[r²SCAN] Y3As2Bi [P-3m1], -1.6% biaxial strain in the (0001) plane: average volume per atom = 26 Å³/atom
[r²SCAN] HfZrNi4B4 [Cmmm, No. 65], +3.6% shear strain between [001] and [010] (remark: without LO-TO splitting): highest phonon wavenumber at q = 0 (without LO–TO splitting) = 697 cm⁻¹
[PBEsol+D3(BJ)] alpha-boron suboxide, at 6 GPa: calculated VBM–CBM gap = 2.0 eV
[PET-OMAD-S (machine-learned potential)] Cu2Hg2Sc2TeS5 [P1, No. 1]: bulk elastic modulus = 61 GPa
[PET-OMat-S (machine-learned potential)] InAl3P3As [Amm2, No. 38], at 2 GPa: average κL at room temperature = 22.69 W/m·K, average lattice thermal conductivity of the isotopically pure crystal at room temperature = 22.72 W/m·K
[PBEsol] V2Al2Zn [P-1] (remark: doubtful: the cell and its end members may not have kept one structure): ΔE_mix vs. C2/m V2Al3 and C2/m V2Zn3 = 22.79 meV/atom
[PET-OMat-S (machine-learned potential)] Pb3Ge3Si2 [Pmm2, No. 25]: bulk elastic modulus = 42 GPa
[PET-OMAD-S (machine-learned potential)] CuSc2AsS2 [I-4m2, No. 119]: heat of formation = -1.1 eV/atom
[r2SCAN+SOC] MnFe2Si [Fm-3m, No. 225]: magnetic moment per atom = 0.8 Bohr magnetons per atom [lab value: saturation moment per atom = 0.583 μB (L2_1)]
[HSE03] CdSn3Se4 [P4/mmm, No. 123]: single-crystal elastic constant C33 = 125.9 GPa, single-crystal elastic constant C44 = 17.92 GPa, Poisson's ratio (Voigt–Reuss–Hill average) = 0.273, polycrystalline longitudinal sound velocity = 3.830 km/s, vt (polycrystal) = 2.141 km/s, θD from the mean sound velocity = 238.6 K
[r²SCAN] NaLiSe [P4/nmm, No. 129]: heat of formation = -1.4 eV/atom
[HSE06] InGaPAs [R3m], -4.5% biaxial strain in the (0001) plane, other dimensions held: calculated Eg (direct) = 1.119 eV, E_strained − E_unstrained = 57.62 meV/atom, average of the two in-plane principal stresses (tension taken as positive) = -9.281 GPa
[r2SCAN+rVV10] SrHfCoAs2 [I-4m2, No. 119]: average volume per atom = 21 Å³/atom
[vdW-DF-cx] PtBiTe [Pmn21]: average volume per atom = 26 Å³/atom
[GW (G0W0@r2SCAN)] cubic Hf3N4 [I-43d], -3% uniaxial strain along [110]: calculated Eg (direct) = 1.551 eV [lab value: unstrained Hf3N4 (I-43d): band gap = 2.05 eV (soft X-ray absorption and emission spectroscopy)]
[HSE06] Na2LaBiTeS3 [Pm, No. 6]: calculated Eg (direct) = 2.669 eV
[r²SCAN] CdSnO3 [Cmcm], on the lattice of SrSnO3: calculated VBM–CBM gap = 0.7 eV [lab value: unstrained CdSnO3 (Pnma): band gap = 3.0 eV (powder)]
[PET-OMAD-S (machine-learned potential)] MgSnPbTe3 [Imm2, No. 44]: average volume per atom = 30 Å³/atom
[optB88-vdW] Mg4IrRhGe2 [P-6m2, No. 187]: density of states N(E) averaged over approximately EF ± 0.2 eV = 0.332 states/eV per atom
[AM05] TaCr2N [Cmmm]: density of states N(E) averaged over approximately EF ± 0.2 eV = 0.721 states/eV per atom, mean Fermi velocity ⟨vF⟩ = 3.092 10⁵ m/s
[PET-OMat-S (machine-learned potential)] CaPtCuSi2 [I-4m2, No. 119]: heat of formation = -0.7 eV/atom
[PBEsol] CdPb2SnTe4 [P2/m] (remark: without LO-TO splitting): highest phonon wavenumber at q = 0 (without LO–TO splitting) = 112 cm⁻¹
[PET-OMat-S (machine-learned potential)] CrHfWN3 [P3m1, No. 156]: single-crystal elastic constant C11 = 499.6 GPa, single-crystal elastic constant C12 = 129.1 GPa, single-crystal elastic constant C13 = 124.4 GPa, single-crystal elastic constant C33 = 563.0 GPa, single-crystal elastic constant C44 = -150.0 GPa
[r²SCAN] La2Br4ICl [Amm2, No. 38], at 1 GPa: average volume per atom = 31 Å³/atom
[PBEsol] ZrPt6Al [P4/mmm, No. 123]: intrinsic resistivity at 300 K = 26 μΩ-cm
[PBEsol] Rb2NaLuF6 [I4/m]: heat of formation = -3.3 eV/atom
[r²SCAN] ordered Cd0.5Zn0.5S [P-4m2, No. 115], -0.8% uniaxial strain along [001]: mean transverse normal strain = 0.334 %
[PBEsol] CuSn2GaO4 [C2/m, No. 12]: average volume per atom = 14 Å³/atom
[SCAN+rVV10] MgCd2HgTe4 [P-42m]: ΔE_mix vs. P-43m MgCd3Te4 and P-43m MgHg3Te4 = 2.479 meV/atom
[PBEsol] Ga4AlBAs6 [P3m1, No. 156] (remark: doubtful: the gap is so narrow that the bands may be crossed or inverted): calculated Eg (direct) = 0.020 eV
[r²SCAN] Sc4PdNi2Cu [R-3m, No. 166], +1.5% shear strain between [0001] and [1-100]: density of states N(E) averaged over approximately EF ± 0.2 eV = 0.622 states/eV per atom, E_strained − E_unstrained = 0.570 meV/atom, shear stress = 0.724 GPa
[HSE06+D3] AgNCO [P21/m]: calculated Eg (direct) = 4.651 eV